First-principles data

PBE run on ZnIn (Pmma) finished: electronic DOS in a window of about ±0.2 eV centered on the Fermi energy = 0.389 states/eV per atom, average electron speed at the Fermi level = 11.84 10⁵ m/s
PBE run on Al2ScGaO6 (R3), (11-20)-plane biaxial strain: -0.8% (remark: doubtful) finished: hole eff. mass (directional harmonic avg.) = 1.737 m_e
PET-OMAD-S+D3(BJ) (machine-learned potential) run on Sn2ZrHfS8 (P3m1), (0001)-plane biaxial strain: -0.8% finished: cell volume per atom = 20.7 Å³/atom
MACE-MPA-0 (machine-learned potential) run on AlGaIn2Sb4 (R3m) finished: stiffness matrix element C44 = 17.50 GPa, Voigt-Reuss-Hill Poisson ratio ν_VRH = 0.300, Vickers hardness HV from an empirical formula = 3.084 GPa, polycrystalline P-wave velocity = 3.736 km/s, transverse sound velocity vt of the polycrystalline aggregate = 1.996 km/s, elastic Debye temperature θD = 207.1 K
LDA run on Te8Se (C2) finished: lowest optical phonon frequency at Γ (imaginary shown as negative) = 34.99 1/cm
PET-OMat-S (machine-learned potential) run on HfNb5C5 (Cm) (remark: without LO-TO splitting) finished: maximum zone-center phonon frequency (no LO-TO splitting) = 684 1/cm
PBE run on AlInSc2N4 (Pmmm) finished: electron band mass = 0.28 m_e
PBE run on cubic cesium tin bromide finished: cell volume per atom = 41.3 Å³/atom
PBEsol run on Li2PbSnTe4 (I-4) (remark: doubtful: the gap is so narrow that the bands may be inverted) finished: electron band mass = 0.48 m_e
PBE run on GeSi7 (R3), -0.5% biaxial strain in the (0001) plane finished: calculated E_gap = 0.00 eV
LDA run on AgNaCl2 (P-3m1) (remark: doubtful: it includes the strain energy of another functional's geometry) finished: ΔE vs. P3m1 order = -1.890 meV/atom
PBE run on titanium orthosilicate (P-3m1), at p = 8 GPa finished: cell volume per atom = 19.3 Å³/atom
PBEsol run on Sc2La2GeSi (I4mm) finished: cell volume per atom = 24.6 Å³/atom
Tersoff (force field) run on SiGe (Ama2), uniaxial [010] strain of -2% finished: lowest optical phonon frequency at Γ (imaginary shown as negative) = 125.4 1/cm
PET-OMAD-S (machine-learned potential) run on Cd2AsCl (R3m) finished: Voigt–Reuss–Hill shear modulus = 8.23 GPa, E_VRH = 22.59 GPa, stiffness matrix element C11 = 67.50 GPa, stiffness matrix element C12 = 46.51 GPa, stiffness matrix element C13 = 13.61 GPa, stiffness matrix element C33 = 27.89 GPa
PBE run on nickel bromide, atomically thin sheet finished: ionization potential = 6.03 eV
PBEsol run on 3R-calcium digermanide finished: mass density = 4.383 g cm⁻³, ⟨dNN⟩ = 2.711 Å, a = 3.948 Å, c-axis lattice parameter = 15.60 Å, average distance from the Ge site to its 3 nearest neighbors = 2.535 Å
PBEsol run on B20 manganese monosilicide, (001)-plane biaxial strain: -0.75% finished: cell volume per atom = 11.0 Å³/atom; vs experiment: unstrained MnSi (P213): volume = 11.82 Å³/atom (diffraction)
PBEsol run on indium monosulfide (I4/mcm) finished: mass density = 5.100 g cm⁻³, ⟨dNN⟩ = 2.682 Å, a = 7.655 Å, c-axis lattice parameter = 6.528 Å, average distance from the S site to its 2 nearest neighbors = 2.489 Å; vs experiment: InS (Pnnm): density = 5.18 g/cm³
PBE+D3(BJ) run on CrF2 (P21/c), -1.2% biaxial strain in the (100) plane (remark: without LO-TO splitting) finished: maximum zone-center phonon frequency (no LO-TO splitting) = 489 1/cm
rev-vdW-DF2 run on boron phosphide (Fmm2) (remark: without LO-TO splitting) finished: maximum zone-center phonon frequency (no LO-TO splitting) = 957 1/cm; vs experiment: BP (zinc blende, F-43m): highest zone-centre phonon = 794 cm⁻¹ (300 K, Raman scattering)
HSE06 run on ZnCdS2 (P-4m2), uniaxial [110] strain of -1% finished: calculated direct band gap = 2.340 eV
r2SCAN run on Si4GeC3 (Cm), uniaxial [010] strain of +1.5% finished: calculated E_gap = 0.00 eV
SevenNet-0 (machine-learned potential) run on MnSc3BC3 (Cm) finished: cell volume per atom = 11.7 Å³/atom
PET-OMat-S (machine-learned potential) run on TiHf2SiO8 (Pm) finished: cell volume per atom = 11.0 Å³/atom
PBEsol run on TbLaTe6, sheet finished: vacuum work function = 4.91 eV
r2SCAN run on PtGeSTe (R3m) finished: formation energy from the elements = -0.04 eV/atom
r2SCAN run on ringwoodite (magnesium orthosilicate) finished: total (electronic + ionic) dielectric constant = 7.5; vs experiment: Mg2SiO4 (forsterite, Pnma): static permittivity = 6.2 (298 K)
PBEsol run on Ga3Pb5 (Pmmm) finished: mass density = 9.975 g cm⁻³, ⟨dNN⟩ = 3.237 Å, a = 3.401 Å, c-axis lattice parameter = 14.21 Å, average distance from the Pb site to its 12 nearest neighbors = 3.361 Å
PET-OMat-S (machine-learned potential) run on Ni3IrSi4 (R3) (remark: without LO-TO splitting) finished: maximum zone-center phonon frequency (no LO-TO splitting) = 380 1/cm
PBEsol run on tungsten triselenide (C2/m) finished: cell volume per atom = 22.5 Å³/atom
r2SCAN+D3(BJ)-ATM run on SrCaTi2O6 (I-42m) (remark: doubtful) finished: hole eff. mass (directional harmonic avg.) = 1.802 m_e